First-principles data

HSE06 gives ZnSnSCl2 (Cmcm, no. 63) (uniaxially strained by -1.6% along [001]) a calculated smallest direct gap of 3.338 eV. HSE06@PBE gives LuGaO3 (P63/mmc) a calculated smallest direct gap of 4.546 eV. r²SCAN predicts that chalcopyrite silver aluminum diselenide (I-42d, no. 122) (uniaxially strained by +0.5% along [001]) has a calculated smallest direct gap of 1.772 eV. Experimentally, unstrained AgAlSe2 (I-42d) has a band gap of 2.7 eV (powder, diffuse reflectance). TASK gives SiS2 (I4/mcm) (on the lattice of SiSe2) a calculated smallest direct gap of 4.533 eV.